Computed values

At the HSE06 hybrid DFT level, Cs₃Hg₂Cl₇ (Amm2, orthorhombic) shows a calculated Eg^dir of 3.87 eV, a theoretical density of 4.34 g/cm^3 and a formation energy ΔEcp relative to the most competing phases of 33 meV/atom.
According to r2SCAN meta-GGA, RbGeICl2 (Cm) has a calculated Eg^dir of 1.60 eV.
At the HSE06 hybrid DFT level, LiNbRhGa (F-43m) shows a calculated Eg^dir of 1.51 eV.
At the HSE06 hybrid DFT level, NaPbF₃ (Cmcm, orthorhombic) shows a calculated Eg^dir of 5.17 eV.
According to HSE06 hybrid DFT, SrNd₂Se₄ (I4̄2d, tetragonal) (remark: 4f levels left out) has a calculated Eg^dir of 2.51 eV.
According to HSE06 hybrid DFT, Ac₂PdTe₄ (P4/mmm, tetragonal) has a calculated Eg^dir of 0.51 eV.
According to HSEsol, BaCu₂TiSe₄ (Ama2, orthorhombic) has a calculated Eg^dir of 2.06 eV and a theoretical density of 5.27 g/cm^3.
According to HSE06 hybrid DFT, CaMgBeN2 (P4/nmm) has a calculated Eg^dir of 2.05 eV.
At the HSE06 hybrid DFT level, Ca₃SnS₄ (Pmn2₁, orthorhombic) shows a calculated Eg^dir of 0.54 eV.
At the HSE06 hybrid DFT level, Sb₂Te₂S (P3̄m1, trigonal) shows a calculated Eg^dir of 0.54 eV.
According to HSE06 hybrid DFT, CsTlO₂ (C2/c, monoclinic) has a calculated Eg^dir of 2.19 eV.
At the HSE06 hybrid DFT level, tetragonal lead(II) titanate (P4mm, tetragonal) shows a calculated Eg^dir of 3.57 eV.
According to HSE06 hybrid DFT, CsCu₃O₂ (P3̄m1, trigonal) has a calculated Eg^dir of 2.97 eV, a theoretical density of 4.36 g/cm^3 and a formation energy ΔEcp relative to the most competing phases of -27 meV/atom.
Experimentally, Ag2S (P21/c) has a band gap of 1.0 eV (diffuse reflectance spectroscopy). According to HSE06 hybrid DFT, Ag2S (P42/nnm) has a calculated Eg^dir of 1.49 eV.
According to r2SCAN meta-GGA, LuSn₂NbO₆ (R3̄, rhombohedral) has a calculated Eg^dir of 2.56 eV.
At the DFT (PBE) level, LaCuZnAs₂ (P3m1, trigonal) shows a calculated Eg^dir of 0.39 eV.